Simulation summary

Calculations on InPtRhMn [#216] with hybrid DFT (HSE06) yield a DOS within ~0.2 eV of E$_{F}$ of 0.214 states/eV per atom, a spin polarisation of the electronic states near the Fermi level of 54.59 % and a maximum local spin moment of 4.368 μB. With hybrid DFT (HSE06), we obtain for Sc3SiTe2 [Immm] a min. optical phonon freq. at Γ (imag. as negative) of 74.87 cm-1. Calculations on Nb$_{2}$WTaC$_{4}$ [#25] with DFT (r2SCAN) yield a heat of formation of -0.25 eV atom⁻¹. With PET-OMat-S (machine-learned potential), we obtain for Co$_{2}$CaO$_{6}$ [#162] (+1.5% [11$\bar{2}$0] uniaxial strain) a volume of 11.6 A^3/atom. With DFT (LDA), we obtain for Ga3Al2Bi4Sb [P1] a volume of 30.1 A^3/atom. With PET-OMat-S (machine-learned potential), we obtain for RhNa$_{2}$ [#225] a min. optical phonon freq. at Γ (imag. as negative) of 145.1 cm-1. With DFT (r2SCAN), we obtain for GaTlLi$_{2}$Te$_{4}$ [#82] a min. optical phonon freq. at Γ (imag. as negative) of 41.03 cm-1, an average high-frequency dielectric constant of 7.736 and an orientationally averaged refractive index in the long-wavelength limit of 2.781. Calculations on TlHF$_{2}$ [#166] (+1% strain along the [0001] axis, no transverse cell relaxation) with vdW-DF3-opt2 yield a strain energy of 0.085 meV/atom and an axial stress under uniaxial loading (tensile positive) of 0.336 GPa. With r2SCAN+SOC, we obtain for In$_{3}$Zn$_{3}$Co$_{3}$Zr$_{2}$Hf [#44] a volume of 16.0 A^3/atom. Calculations on Al$_{5}$Ag$_{3}$ [#187] with rSCAN yield a calculated band gap of 0.00 eV. With HSE12, we obtain for WPbO$_{3}$ [#221] (remark: without LO-TO splitting) an ω$_{max}$(Γ) of 588 cm-1. Calculations on InCuNiPd [#119] with MACE-MPA-0 (machine-learned potential) yield a min. optical phonon freq. at Γ (imag. as negative) of 118.6 cm-1. With MS2, we obtain for MoTiSi$_{3}$C$_{5}$ [#156] (remark: doubtful: it includes the strain energy of another functional's geometry) a heat of formation of 0.10 eV atom⁻¹. Calculations on Hf$_{2}$SnSiO$_{8}$ [#12] with DFT (LDA) yield a direction-averaged hole mass m$_{h}$ (harmonic mean) of 1.863 m₀. Calculations on Ti$_{3}$WSi$_{2}$Ge$_{2}$ [#47] with DFT (PBEsol) yield a heat of formation of -0.37 eV atom⁻¹. Calculations on LaRb$_{3}$I$_{6}$ [#12] with DFT (r2SCAN) yield a mass density of 3.603 g/cm³, a mean distance to the closest neighbouring atom of 3.323 angstrom, an a-axis length of 15.28 angstrom, a lattice constant b of 9.070 angstrom, a length of lattice vector c of 9.155 angstrom and a ∠(a, c) of the conventional cell of 122.8 deg. Calculations on Ni$_{2}$LaCaSi$_{4}$ [#38] with hybrid DFT (HSE06) yield a heat of formation of -0.71 eV atom⁻¹. Calculations on Cd$_{4}$Mg$_{2}$S$_{3}$Se$_{3}$ [#156] (at 4.5 GPa) with DFT (PBEsol) yield a volume of 23.9 A^3/atom. With GFN1-xTB (tight binding), we obtain for Sn$_{5}$Ge$_{4}$Si [#44] (at 6 GPa) a min. optical phonon freq. at Γ (imag. as negative) of -40.72 cm-1. With r2SCAN+D3(BJ), we obtain for SiP [#166] (biaxially strained by +2% in the (0001) plane) a volume of 20.8 A^3/atom. When unstrained SiP (Cmc21) is measured, the volume is 20.64 Å³/atom (293 K, diffraction). With DFT (PBEsol), we obtain for InAg$_{2}$BS$_{4}$ [#82] (biaxially strained by +1% in the (001) plane) (remark: doubtful) an average high-frequency dielectric constant of 8.166 and an orientationally averaged refractive index in the long-wavelength limit of 2.858. Calculations on CuNiCaSi$_{2}$ [#119] with hybrid DFT (HSE06) yield an incompressibility of 105 GPa. With M06-SX, we obtain for MnCu$_{2}$SiSe$_{4}$ [#121] a maximum local spin moment of 4.549 μB. With DFT (r2SCAN), we obtain for Mg2SiSeS3 [P1] a volume of 23.1 A^3/atom.